PBE run on B2NP (P3m1) finished: density = 3.125 g/cm³, mean distance to the nearest neighbour = 1.699 Å, lattice constant a = 2.897 Å, lattice constant c = 4.871 Å, mean distance from the B site to its first shell of neighbours = 1.762 Å
PBE run on ordered Si0.5Sn0.5 (P3m1), under biaxial strain of -1.5% in the (0001) plane finished: strain normal to the (0001) plane = 0.855 %
MEAM (force field) run on MnFeNi2 (I-4m2) (remark: without LO-TO splitting) finished: highest zone-center phonon frequency = 267 cm-1
PET-OMAD-S (machine-learned potential) run on Ti2V2CN (C2/m), under biaxial strain of +0.5% in the (001) plane finished: volume = 11.5 Å³/atom
MACE-MPA-0 (machine-learned potential) run on ordered Hf0.5Ti0.5N (Pmmn) (remark: without LO-TO splitting) finished: highest zone-center phonon frequency = 600 cm-1
PBE run on Hf2TiTaSi4 (Pmm2) finished: formation energy = -0.40 eV/atom
LDA run on MgCu2-type ZrW2 finished: density of states within about 0.2 eV of the Fermi level = 0.465 states/eV per atom
r2SCAN+D4 run on In3GaTe2Se2 (P3m1), +2% uniaxial strain along [1-100] finished: mean electron effective mass = 0.10 m_e
r2SCAN run on ZrSi2-type HfGe2, under biaxial strain of -1% in the (001) plane finished: lattice constant a = 3.747 Å, lattice constant b = 14.84 Å, lattice constant c = 3.769 Å, density = 10.26 g/cm³, mean distance to the nearest neighbour = 2.662 Å, shortest distance from Ge to its first shell of neighbours = 2.582 Å; vs measured: HfGe2 (Cmcm): a = 3.793 Å (polycrystal, powder X-ray diffraction, on the paper's own axes)
PBE run on HfSi2O6 (C222), at 12 GPa (remark: doubtful) finished: hole mass (harmonic mean over directions) = 2.144 m_e
PBE+D3(BJ) run on InNbP2I2 (P2/m), at 4.5 GPa finished: density of states within about 0.2 eV of the Fermi level = 0.479 states/eV per atom
MACE-MPA-0 (machine-learned potential) run on Zr4Hf3N7 (C2/m), +3% biaxial strain in the (001) plane finished: energy relative to the unstrained cell = 27.49 meV/atom, mean in-plane stress, positive in tension = 11.90 GPa
LDA run on ordered Zr0.4Ti0.6N (R-3m) finished: density of states within about 0.2 eV of the Fermi level = 0.388 states/eV per atom
HSE06@PBE run on α-cristobalite SiO2 (P41212), +2% uniaxial strain along [110], other dimensions held finished: computed smallest direct gap = 7.272 eV; vs measured: unstrained SiO2 (P42/mnm): optical gap = 8.75 eV (single crystal, 290 K, optical absorption threshold)
PBEsol run on CdZn5Se3Te3 (P3m1) (remark: without LO-TO splitting) finished: highest zone-center phonon frequency = 229 cm-1
PBEsol run on MoRe2O9 (P4/mmm) finished: lattice constant a = 3.772 Å, lattice constant c = 11.33 Å, density = 6.307 g/cm³, mean distance to the nearest neighbour = 1.877 Å, shortest distance from Mo to its first shell of neighbours = 1.886 Å, longest distance from Mo to its first shell of neighbours = 1.917 Å
HSE06 run on wurtzite BP (P63mc) finished: computed band gap = 1.75 eV; vs measured: BP (adamantine, F-43m): band gap = 2.0 eV (300 K)
WC run on Sc2SeTe2, sheet, +2.4% uniaxial strain in its plane, at right angles to a shortest lattice vector (remark: doubtful) finished: mean electron effective mass = 0.51 m_e
EAM (force field) run on Co2Pt2PdNi (C2/m), under biaxial strain of +1% in the (001) plane finished: energy relative to the unstrained cell = 2.038 meV/atom, mean in-plane stress, positive in tension = 2.524 GPa
PBEsol run on ε-Bi2O3 (Pccn) finished: volume = 17.5 Å³/atom; vs measured: volume = 17.62 Å³/atom (293 K, diffraction)
PBE run on Ba3Ti2SnO9 (Cmmm), -1% biaxial strain in the (001) plane finished: lattice constant a = 5.712 Å, lattice constant b = 17.14 Å, lattice constant c = 4.126 Å, density = 6.335 g/cm³, mean distance to the nearest neighbour = 2.164 Å, shortest distance from O to its first shell of neighbours = 1.967 Å
PBE run on TaVN2 (P-6), at 3 GPa finished: change in volume = -1.031 %
PBEsol+D3(BJ) run on BaZrTe6 (Amm2) finished: density of states within about 0.2 eV of the Fermi level = 0.393 states/eV per atom
PBE+U run on Gd3Ir6In5 (Immm) finished: lattice constant a = 4.617 Å, lattice constant b = 9.604 Å, lattice constant c = 13.20 Å